{"compound": "ordered GaP₀.₆As₀.₄", "space_group": "I4̄m2, no. 119", "method": "DFT (LDA)", "computed min. direct gap [eV]": 1.136, "experiment": "GaP0.6As0.4 (alloy, F-43m): smallest direct gap 2.16 eV (polycrystal, 1e+17 carriers per cm³, 300 K, electroreflectance)"}
{"compound": "Hf2Ti2C3N", "space_group": "R3m", "system": "at 12 GPa", "method": "optB88-vdW", "DOS within ~0.2 eV of E_F [states/eV per atom]": 0.174}
{"compound": "lanthanum magnesium bismuth antimonide LaMgBiSb", "space_group": "P4/nmm, no. 129", "method": "PET-OMat-S (machine-learned potential)", "ΔE_f [eV atom⁻¹]": -0.69}
{"compound": "cesium lithium lutetium chloride Cs₂LiLuCl₆", "space_group": "R3̄m, no. 166", "method": "SevenNet-l3i5 (machine-learned potential)", "remark": "without LO-TO splitting", "ω_max(Γ) [cm⁻¹]": 296}
{"compound": "15R-SiC", "system": "-0.5% biaxial strain parallel to (0001)", "method": "mBJ", "m_h* (harmonic average over directions) [m₀]": 0.706, "experiment": "unstrained SiC (4H, P63mc): hole mass 1 m_e (300 K)"}
{"compound": "AgInAsI", "space_group": "R3m, no. 160", "method": "SevenNet-l3i5 (machine-learned potential)", "elastic constant C44 [GPa]": 8.22}
{"compound": "LaCuTi2O6", "space_group": "P4/mmm", "method": "r²SCAN+D3(BJ)", "computed min. direct gap [eV]": 1.591}
{"compound": "rubidium indium zirconium oxide RbInZr₂O₆", "space_group": "I4̄2m, no. 121", "method": "DFT-PBE", "m_e* [m₀]": 0.45}
{"compound": "NaCu₄Bi₂ intermetallic", "space_group": "R3̄m, no. 166", "method": "DFT-PBE", "computed energy band gap [eV]": 0.00}
{"compound": "ScNbSn4", "space_group": "F222", "method": "DFT (r2SCAN)", "DOS within ~0.2 eV of E_F [states/eV per atom]": 0.372}
{"compound": "tungsten niobium sulfide WNb₃S₈", "space_group": "P6̄m2, no. 187", "system": "+1% biaxial strain parallel to (0001)", "method": "DFT (LDA)", "computed energy band gap [eV]": 0.00}
{"compound": "theta-TaN", "space_group": "P6̄m2, no. 187", "method": "optB88-vdW", "atomic volume [Å³/atom]": 11.0, "experiment": "volume 10.78 Å³/atom (diffraction)"}
{"compound": "GeCO₄", "space_group": "Cc, no. 9", "method": "SevenNet-l3i5 (machine-learned potential)", "frequency of the lowest Γ-point optical mode (negative values denote imaginary frequencies) [cm⁻¹]": 78.64}
{"compound": "ordered In₀.₄Al₀.₆Bi", "space_group": "Cm, no. 8", "system": "lattice parameters set to In₂Al₃Sb₅ values", "method": "DFT-PBE", "mean nearest-neighbour distance [Å]": 2.725, "mean bond length between the Bi site and its 4 nearest neighbours [Å]": 2.761}
{"compound": "cubic RuO₄", "method": "rev-vdW-DF2", "m_e* [m₀]": 2.38}
{"compound": "ScHO2", "space_group": "Cmc21", "system": "at 6 GPa", "method": "rev-vdW-DF2", "atomic volume [Å³/atom]": 9.9}
{"compound": "Ag₂CuAl intermetallic", "space_group": "P3m1, no. 156", "system": "+1.6% uniaxial deformation along [112̄0]", "method": "EAM (force field)", "atomic volume [Å³/atom]": 15.9}
{"compound": "CrPbSTe", "space_group": "R3m, no. 160", "method": "DFT (r2SCAN)", "remark": "not the ground state", "DOS within ~0.2 eV of E_F [states/eV per atom]": 0.347, "average Fermi velocity [10⁵ m/s]": 5.269, "spin polarisation of the electronic states near the Fermi level [%]": 31.22, "highest spin magnetic moment among all atomic sites [μB]": 3.148}
{"compound": "strontium calcium tin oxide SrCaSn₂O₆", "space_group": "P4/mmm, no. 123", "method": "DFT-PBEsol", "atomic volume [Å³/atom]": 13.2}
{"compound": "Fe5CoNi4", "space_group": "P2/m", "system": "+1% biaxial strain in the (001) plane", "method": "DFT-PBEsol", "net spin moment [μB per atom]": 1.65}
{"compound": "tungsten titanium oxide WTiO₄", "space_group": "Pmn2₁, no. 31", "system": "pressurized to 6 GPa", "method": "LAK", "computed energy band gap [eV]": 0.00}
{"compound": "rock-salt CaS", "space_group": "Fm3̄m, no. 225", "system": "+1.5% biaxial strain parallel to (001)", "method": "DFT-PBE", "m_h* (harmonic average over directions) [m₀]": 0.512, "E_strained − E_unstrained [meV/atom]": 4.078, "average of the two in-plane principal stresses (tension taken as positive) [GPa]": 1.884}
{"compound": "ordered Hf₀.₇₅Zr₀.₂₅N", "space_group": "Imm2, no. 44", "system": "-1% uniaxial deformation along [010]", "method": "TPSS", "computed energy band gap [eV]": 0.00}
{"compound": "Mg3SeTe2", "space_group": "Imm2", "system": "+2.25% biaxial strain in the (010) plane, other dimensions held", "method": "DFT (r2SCAN)", "computed energy band gap [eV]": 2.64}
{"compound": "hafnium tantalum niobium carbide HfTaNbC₃", "space_group": "P3m1, no. 156", "method": "MACE-MPA-0 (machine-learned potential)", "atomic volume [Å³/atom]": 11.6}
{"compound": "Hg2MgZn3Se6", "space_group": "Cc", "method": "DFT-PBE", "m_h* (harmonic average over directions) [m₀]": 0.169}
{"compound": "HfZr2Ta3N6", "space_group": "Pmm2", "method": "DFT-PBE", "ΔE_f [eV atom⁻¹]": -1.27}
{"compound": "aluminum hafnium vanadium oxide AlHf₂VO₈", "space_group": "I4̄, no. 82", "system": "+3.6% biaxial strain parallel to (001)", "method": "PET-OMat-S (machine-learned potential)", "atomic volume [Å³/atom]": 10.9}
{"compound": "strontium zirconium ruthenium oxide Sr₂ZrRuO₆", "space_group": "I4/m, no. 87", "system": "-4.5% biaxial strain parallel to (001)", "method": "DFT (r2SCAN)", "lattice constant a [Å]": 5.412, "c-axis length [Å]": 8.386, "ρ [g cm⁻³]": 6.268, "mean nearest-neighbour distance [Å]": 2.085, "smallest first-neighbour distance of zirconium [Å]": 2.011, "longest Zr–neighbour distance in the first coordination sphere [Å]": 2.140}
{"compound": "TlGaSeTe", "space_group": "P4₂/mcm, no. 132", "method": "DFT-PBEsol", "ΔE_f [eV atom⁻¹]": -0.42}
{"compound": "Cd₃Hg₃Be₅ZnS₁₂", "space_group": "P31m, no. 157", "system": "-1.5% biaxial strain parallel to (0001)", "method": "GLLB-SC", "computed min. direct gap [eV]": 1.683}
{"compound": "silver nickel chromium oxide Ag₂NiCr₃O₈", "space_group": "R3̄m, no. 166", "method": "DFT (r2SCAN)", "highest spin magnetic moment among all atomic sites [μB]": 2.670}